DFT results

r2SCAN predicts that Cs3In2Cl9 (space group R-3c) has a r2SCAN gap without SOC of 4.13 eV.
r2SCAN gives Na2BePH (space group P2_1/m) a r2SCAN gap without SOC of 2.14 eV.
r2SCAN gives Zr3SnO4F6 (space group Fm-3m) a r2SCAN gap without SOC of 2.56 eV.
r2SCAN predicts that CoGeSe (space group P21) has a r2SCAN gap without SOC of 0.40 eV.
r2SCAN predicts that Na2AgInBr6 (space group R3) has a r2SCAN gap without SOC of 1.90 eV.
r2SCAN gives Y2Zr2O7 (space group C2/m) a r2SCAN gap without SOC of 4.96 eV.
r2SCAN gives Cs6HBr2Cl3 (space group C2/m) a r2SCAN gap without SOC of 3.65 eV.
r2SCAN predicts that KBeGaBr4 (space group P2_1/m) has a r2SCAN gap without SOC of 4.16 eV.
r2SCAN gives C30H32Cl2Cu2N6O2S2 (space group C2/m) a r2SCAN gap without SOC of 1.39 eV.
r2SCAN predicts that Li2Cd3(SeO3)4 (space group P-1) has a r2SCAN gap without SOC of 4.09 eV. Experimentally, it has a band gap of 4.88 eV (powder, UV-vis diffuse reflectance).
r2SCAN gives KAc(NH2)4 (space group C2/c) a r2SCAN gap without SOC of 2.86 eV.
r2SCAN gives P2TeS6 (space group R3) a r2SCAN gap without SOC of 1.61 eV.